DFT results

zinc-blende BeSe
functional: r2SCAN meta-GGA
formation energy from the elements: -0.94 eV atom⁻¹

Mo2S3 (P21/m)
functional: PET-OMATPES (a learned potential that was trained on r²SCAN), at its own relaxed structure and not DFT's
formation energy from the elements: -0.81 eV atom⁻¹
expt.: formation enthalpy -387 kJ/mol (298 K)

perovskite KCoF₃ (Pm-3m)
functional: RPBE
formation energy from the elements: -2.13 eV atom⁻¹

BaIn2O4 (P21/c)
functional: vdW-DF2
formation energy from the elements: -2.08 eV atom⁻¹

LiNO₃ (R-3c), based on the r2SCAN crystal structure
functional: RPA
formation energy from the elements: -0.96 eV atom⁻¹
expt.: formation enthalpy -482 kJ/mol (298 K)

copper metaborate CuB₂O₄
functional: GGA-PBE
formation energy from the elements: -1.88 eV atom⁻¹

Mg₂Cu (Fddd)
functional: revPBE
formation energy from the elements: -0.11 eV atom⁻¹
expt.: formation enthalpy -28.65 kJ/mol (calorimetry)

Tl₂TeI₆ (P2₁/c)
functional: revPBE+D3
remark: D3 may have made this false
formation energy from the elements: -0.42 eV atom⁻¹

SrMg₃SiN₄ (I4₁/a)
functional: MS2
formation energy from the elements: -1.04 eV atom⁻¹

luberoite (Pt₅Se₄)
functional: GGA-PBEsol
formation energy from the elements: -0.32 eV atom⁻¹
expt.: formation enthalpy -0.305 eV/atom (298 K)

tetragonal U₃Si
functional: OFR2
formation energy from the elements: -0.22 eV atom⁻¹
expt.: formation enthalpy -22 kcal/mol (298 K)

L12 Cu₃Au
functional: HSE06+D3
formation energy from the elements: -0.06 eV atom⁻¹
expt.: formation enthalpy -29 kJ/mol, or -0.074 eV/atom (320 K)

O3-LiCoO₂
functional: MS2
formation energy from the elements: -1.83 eV atom⁻¹
expt.: formation enthalpy -678.1 kJ/mol, or -1.757 eV/atom (powder, 298 K, high-temperature oxide melt drop solution calorimetry)

B1 NaBr
functional: vdW-DF2
formation energy from the elements: -1.72 eV atom⁻¹
expt.: formation enthalpy -361 kJ/mol (cubic, 298 K)

hexagonal Sc₃In (P6₃/mmc)
functional: PBE+D3
formation energy from the elements: -0.33 eV atom⁻¹

rhombohedral Cs₄PbBr₆
functional: GGA-PBEsol
formation energy from the elements: -1.58 eV atom⁻¹

rock-salt ZrN (Fm-3m)
functional: DFT-LDA
formation energy from the elements: -2.14 eV atom⁻¹
expt.: formation enthalpy -87 kcal/mol, or -1.89 eV/atom (298 K)

Li₂In₂GeSe₆ (Cc)
functional: HSE06+D3
formation energy from the elements: -0.81 eV atom⁻¹

Ru₃Sn₇ (Im-3m)
functional: r²SCAN+rVV10
formation energy from the elements: -0.21 eV atom⁻¹

α-BeH₂ (Ibam)
functional: r²SCANh
formation energy from the elements: -0.10 eV atom⁻¹
expt.: BeH2 (phase not stated): formation enthalpy -4.55 kcal/mol (298 K)

gurimite (Ba₃V₂O₈)
functional: HSE06+D3
formation energy from the elements: -3.03 eV atom⁻¹

CeSn3 (Pm-3m)
functional: B3LYP
formation energy from the elements: -0.39 eV atom⁻¹
expt.: formation enthalpy -234.4 kJ/mol, or -0.6073 eV/atom (powder, direct calorimetry)

CeIr₂ (Fd-3m)
functional: MS2
formation energy from the elements: -0.72 eV atom⁻¹

chalcopyrite-type ZnSnSb₂
functional: r²SCAN+D3
formation energy from the elements: -0.08 eV atom⁻¹